First-principles data

[DFT-r2SCAN] Os2Ga5Si (Fmmm, No. 69): magnetic moment per atom = 0.00 μB/atom
[DFT-r2SCAN] CaSi4O9 (C2): E_f = -3.05 eV/atom
[r²SCAN+U] Mg2Ni2Ta2O9 (P3c1, No. 158), neutral V_O, O-rich: defect formation energy = 6.07 eV
[r²SCAN, of the electrons alone, at long wavelengths] Ba4Au2Sc2HfO8 (I4/mmm): birefringence Δn = 0.134, refractive index = 2.386
[DFT-HSE06] BaCd2Te3 (Pmn21), carriers: holes: HSE06 hole effective mass along the lightest direction = 0.37 m₀, m_h* in the heaviest direction (HSE06) = 1.21 m₀, assured hole density-of-states effective mass (HSE06) = 0.58 m₀, N_v*K* for holes (HSE06) = 0.9, assured hole complexity factor calculated with the HSE06 hybrid functional = 0.9, minimum vertical separation between the two highest valence bands near the VBM (HSE06) = 0.09 eV
[DFT-HSE06] Ca2Mo3O8 (R3m, No. 160): atomic volume = 12.3 A^3/atom
[DFT-HSE06] B2TeF6 (P2_1, No. 4): computed direct gap E_g^dir = 2.55 eV
[DFT-r2SCAN] Ni12Cu2Al13Ge2(0001) slab (P-3m1, No. 164), no spin: surface formation energy = 0.57 J m-2
[r²SCAN+rVV10] Ba4Sb2Te (I-42d, No. 122): atomic volume = 40.7 A^3/atom
[r²SCAN+rVV10] TiNbGe4 (F222, No. 22): magnetic moment per atom = 0.00 μB/atom
[DFT-r2SCAN] Sc2Ti3B2C4(11-23) slab (P6_3/mmc, No. 194): surface formation energy = 2.90 J m-2
[DFT-HSE06] HfZr4Ti2TcSe16 (C2/m, No. 12): computed energy gap = 0.39 eV
[r²SCAN+U] NiGeO3 (R-3, No. 148): atomic volume = 9.6 A^3/atom
[DFT-r2SCAN] Sc6Hf4C8Bi (P2/m): atomic volume = 15.5 A^3/atom
[r²SCAN+rVV10] LaPdSb (P6_3/mmc, No. 194): density = 8.07 g/cc, E_hull (compound itself excluded from the hull) = -95 meV/atom, cohesive energy per atom = 5.09 eV/atom, density of states at the Fermi level = 0.18 per eV per atom
[DFT-HSE06] rhombohedral K2Sn2O3 (R-3m, No. 166): computed energy gap = 1.73 eV
[a hybrid's calculation of manganese's light (HSE06 ΔSCF on r²SCAN+U's structure, scaled to measurement)] BaSr3Be4F16 (P-4): Mn²⁺ photoluminescence (PL) energy = 2.6 eV
[DFT-r2SCAN] Ag3B5O9 (P2_12_12_1, No. 19): atomic volume = 10.3 A^3/atom [experiment: volume = 10.33 Å³/atom (293 K, diffraction)]
[DFT-r2SCAN] NaAg3Th2O6(110) slab (C2/m, No. 12): surface formation energy = 0.73 J m-2
[DFT-r2SCAN] Cd3Si2I6F8 (P-3): magnetic moment per atom = 0.00 μB/atom
[r²SCAN+rVV10] CdSiP2 (Pna2_1, No. 33): atomic volume = 21.1 A^3/atom
[DFT-r2SCAN] Nb3Hg (P4/nmm, No. 129): E_f = 0.08 eV/atom
[DFT-r2SCAN] Ba4Tb8Rh12Ir11(001) slab (P2/m, No. 10): electron work function = 2.00 eV
[DFT-HSE06] K4CuCl5 (P2_1/m, No. 11): computed energy gap = 4.41 eV
[DFT-r2SCAN] Tc3P (I-4, No. 82): atomic volume = 13.5 A^3/atom
[DFT-PBEsol] CsRbSc6Hf4N12 (P2/m, No. 10): atomic volume = 12.8 A^3/atom
[DFT-r2SCAN] Nb4Ni14TlSb2 (I4/mmm, No. 139): compression modulus = 94 GPa
[DFT-r2SCAN] orthorhombic Cr2B: magnetic moment per atom = 0.00 μB/atom
[DFT-r2SCAN] LaNiPb3(010) slab (Cmmm, No. 65), no spin: electron work function = 4.30 eV
[r²SCAN+rVV10] Sr20Ag33 (Immm, No. 71): density = 6.07 g/cc, E_hull (compound itself excluded from the hull) = 27 meV/atom, cohesive energy per atom = 2.94 eV/atom, density of states at the Fermi level = 0.38 per eV per atom
[DFT-r2SCAN] LiPd4 (I4/m), (231) surface: surface formation energy = 1.48 J m-2
[DFT-HSE06] Bi2NiO6 (P4_2/mnm, No. 136): computed direct gap E_g^dir = 0.78 eV, density = 8.49 g/cc, E_hull (compound itself excluded from the hull) = 72 meV/atom